First-principles data

| Formula | Space group | System | Method | Remark | Result | observed |
|---|---|---|---|---|---|---|
| monoclinic Ge2O6Sn | C2 | ordered C2 structure with 33% unlike-atom pairs | r²SCAN | - | cell volume per atom 15 A^3/atom | - |
| rutile TiO2 | P42/mnm | - | GGA-PBEsol | - | formation energy per atom -3.1 eV per atom | formation enthalpy -945 kJ/mol (rutile, 298.15 K) |
| matlockite (PbFCl) | P4/nmm | - | GGA-PBE | without LO-TO splitting | highest-frequency Γ mode without LO–TO splitting 291 cm^-1 | - |
| Mo2VReS8 | Pmm2 | - | PBE+D3(BJ) | - | cell volume per atom 17 A^3/atom | - |
| orthorhombic ordered Sc0.5Al0.25In0.25N | Imma | under an applied pressure of 3 GPa | GGA-PBEsol | - | cell volume per atom 11 A^3/atom | - |
| rock-salt CsCl | Fm-3m | at 3 GPa | HSE06@PBE | - | computed Eg^dir 6.297 eV | CsCl (CsCl type, Pm-3m) at ambient pressure: band gap 8.3 eV (mostly low-temperature values) |
| orthorhombic AgCo2Cu3Sn2 | Amm2 | - | GGA-PBEsol | - | mean density of states in a window of roughly ±0.2 eV centred on EF 0.717 states/eV per atom; spin polarization near EF -32.85 %; maximum atom-resolved spin moment 0.843 μ_B | - |
| hexagonal AgRb5Te3 | P-62m | - | DFT-LDA | - | cell volume per atom 43 A^3/atom | - |
| diopside (CaMgO6Si2) | C2/c | under biaxial strain of +1% in the (001) plane | rigid-ion Morse (force field) | - | E(ε) − E(0) 1.293 meV/atom; average in-plane stress (tensile positive) 1.766 GPa | - |
| monoclinic ordered MoS0.25Se1.75 | Cm | uniaxial strain ∥ [010]: +1.6%, transverse dimensions constant | PET-OMat-S+D3(BJ) (machine-learned potential) | - | E(ε) − E(0) 2.702 meV/atom; uniaxial stress (tension positive) 2.697 GPa | - |
| tetragonal GaO8Si2V | I-4m2 | - | PBEsol0 | - | computed Eg^dir 3.479 eV | - |
| tetragonal NbPS4 | I-4 | - | GGA-PBEsol | - | incompressibility 13 GPa | - |
| rhombohedral BGaP2 | R3m | - | DFT-LDA | - | lowest q = 0 optical phonon frequency ν_opt (minus sign if imaginary) 120.9 cm^-1 | - |
| orthorhombic Al3As4B | Amm2 | Pm-ordered | GGA-PBEsol | - | cell volume per atom 21 A^3/atom | - |
| hexagonal ILi | P63mc | under biaxial strain of +1.2% in the (0001) plane | PET-OMat-S (machine-learned potential) | - | cell volume per atom 34 A^3/atom | unstrained ILi (Fm-3m): volume 27.00 Å³/atom (diffraction) |
| BaSrHf2O6 | P4/mmm | at 4.5 GPa | r²SCAN | doubtful | directionally averaged hole effective mass (harmonic mean) 1.230 m_0 | - |